Calculated properties

Calculations on MgZnO2 [I-42d] with DD-RSH-CAM yield a theoretical smallest direct gap of 5.357 eV. As measured, MgZnO2 (alloy, P63mc) has a band gap of 4.5 eV (film).
With SG4, we obtain for Sc₆TaO₁₂ [R3̄] a density of states within about 0.4 eV of the Fermi level of 0.583 states/eV per atom.
Calculations on Ni3S [C2/m] (+3.6% shear strain between [010] and [100]) with PBEsol yield a density of states within about 0.2 eV of the Fermi level of 0.948 states/eV per atom, an energy relative to the unstrained cell of 3.193 meV/atom and a shear stress of 2.464 GPa.
Calculations on Pb₂LiCuS₂F₂ [P4̄m2] with rSCAN (remark: doubtful) yield a hole mass (harmonic mean over directions) of 1.385 m_e.